Pb2O3 (space group P21/c) by r2SCANh => enthalpy of formation -1.06 eV atom⁻¹ [experiment: formation enthalpy = -491.7 kJ/mol (298 K)]
OsAl2 (space group I4/mmm) by OFR2 => cell length a 3.155 Å, unit-cell parameter c 8.277 Å [experiment: a = 3.162, c = 8.302 Å (MoSi2 type)]
Th3P4-type Nd3Te4 by DFT-r2SCAN => V/N 31.2 Å^3/atom [experiment: volume = 29.95 Å³/atom (diffraction)]
BaDy2CuO5 (space group Pnma) by DFT-PBEsol => cell length a 12.070 Å, lattice constant b 5.618 Å, unit-cell parameter c 7.094 Å [experiment: a = 12.206, b = 5.673, c = 7.136 Å (diffraction, on the paper's own axes)]
LuCoC2 (space group Amm2) by BEEF-vdW => cell length a 3.450 Å, lattice constant b 4.484 Å, unit-cell parameter c 5.987 Å [experiment: a = 3.423, b = 4.489, c = 5.992 Å (orthorhombic CeNiC2-type, 298 K, Amm2 setting, single crystal XRD, on the paper's own axes)]
monoclinic Cu2GeS3 (space group Cc) by DFT-PBE => longitudinal sound speed c_l 5.19 km s⁻¹, v_T 2.79 km s⁻¹, Debye temperature 344 K [experiment: longitudinal speed of sound = 5.66 km/s (298 K, ultrasonic), Debye temperature = 254 K (300 K)]
LaCu2 (space group P6/mmm) by HSE06+D3 => enthalpy of formation -0.14 eV atom⁻¹
fcc Cs by optB88-vdW => cell length a 7.461 Å
Na2Zn3(SeO3)4 (space group C2/c) by DFT (LDA) => cell length a 11.740 Å, lattice constant b 6.544 Å, unit-cell parameter c 14.422 Å, lattice parameter β 90.80 °
monoclinic HfO2 (space group P21/c), using the r²SCAN-relaxed structure by G0W0@r2SCAN, plus r2SCAN's shift by spin-orbit coupling => computed smallest direct band-gap energy E_g,dir 6.26 eV [experiment: smallest direct gap = 5.61 eV (monoclinic, powder, 300 K, diffuse reflectance)]
ceria (CeO2) (space group Fm-3m) by MS2 => isotropic shear modulus 79.0 GPa, Young's modulus of a randomly oriented polycrystal 209 GPa, polycrystalline Poisson's ratio ν 0.320, C11 363 GPa, C12 107 GPa, C13 107 GPa [experiment: shear modulus = 82.7 GPa (cubic fluorite, ceramic, ultrasonic shear sound speed and XRD density), Young's modulus = 249 GPa (fluorite, polycrystal, 298 K), Poisson's ratio = 0.3 (fluorite, 298 K), C11 = 403 GPa (fluorite, single crystal, 298 K), C12 = 105 GPa (Brillouin scattering)]
CsYTe3O8 (space group R-3) by LAK => V/N 17.9 Å^3/atom [experiment: volume = 17.48 Å³/atom (298 K, diffraction)]
rhombohedral NiS by revPBE+D3 (remark: D3 may have made this false) => V/N 13.2 Å^3/atom [experiment: volume = 14.02 Å³/atom (diffraction)]
cubic CsPbCl3 (space group Pm-3m) by HSEsol => isotropic shear modulus 10.3 GPa, Young's modulus of a randomly oriented polycrystal 27.3 GPa, polycrystalline Poisson's ratio ν 0.319, C11 59.1 GPa, C12 8.1 GPa, C13 8.1 GPa [experiment: shear modulus = 5.67 GPa (cubic perovskite, 323 K, Hill average of single-crystal constants, pulse ultrasonic elastic constants), Poisson's ratio = 0.373 (cubic perovskite, single crystal, 323 K, isotropic Hill average from single-crystal elastic constants, ultrasonic pulse)]
MnAl2O4 spinel (space group Fd-3m) by DFT-HSE06 => enthalpy of formation -2.84 eV atom⁻¹ [experiment: formation enthalpy = -501.4 kcal/mol (spinel, 298 K)]
zircon-type LuPO4 by DFT-HSE06 => enthalpy of formation -3.14 eV atom⁻¹ [experiment: formation enthalpy = -1956 kJ/mol (powder, 298.15 K, oxide-melt solution calorimetry)]